Calculated properties

[PBE+D3(BJ)] BiSbTe3 [R3m, rhombohedral]: V/N = 32.5 Å³/atom
[DFT (PBE)] BaAl2HfO6 [P4/mmm, tetragonal]: V/N = 10.8 Å³/atom
[DFT (PBE)] B2 LaZn: V/N = 26.6 Å³/atom; vs experiment: volume 26.37 Å³/atom (diffraction)
[DFT (PBEsol)] alpha-Ga2O3, -1.2% strain applied along the [11-20] axis: V/N = 9.7 Å³/atom; vs experiment: unstrained Ga2O3 (C2/m): volume 10.44 Å³/atom (273 K, diffraction)
[MACE-MPA-0 (machine-learned potential)] C36 TaCo2: V/N = 12.8 Å³/atom; vs experiment: TaCo2 (Fd-3m): volume 12.59 Å³/atom (diffraction)
[DFT (PBEsol)] wurtzite InSb: V/N = 34.5 Å³/atom; vs experiment: InSb (F-43m): volume 34.12 Å³/atom (diffraction)
[DFT (PBEsol)] B2 CoFe, at 5 gigapascals: V/N = 10.9 Å³/atom; vs experiment: CoFe (Pm-3m) at ambient pressure: volume 11.66 Å³/atom (diffraction)
[MEAM (force field)] MnFe2CoNi8 [C2/m, monoclinic]: V/N = 11.3 Å³/atom
[MACE-MPA-0 (machine-learned potential)] Zn2Mn3O5 [I4/mmm, tetragonal]: V/N = 11.1 Å³/atom
[DFT-LDA] rock-salt NbC [Fm-3m]: V/N = 10.8 Å³/atom; vs experiment: volume 11.16 Å³/atom (diffraction)
[BLYP] BiIn3O6 [R3, rhombohedral]: V/N = 15.0 Å³/atom
[MACE-MPA-0 (machine-learned potential)] Li6CdIn5 [P3m1, trigonal]: V/N = 19.9 Å³/atom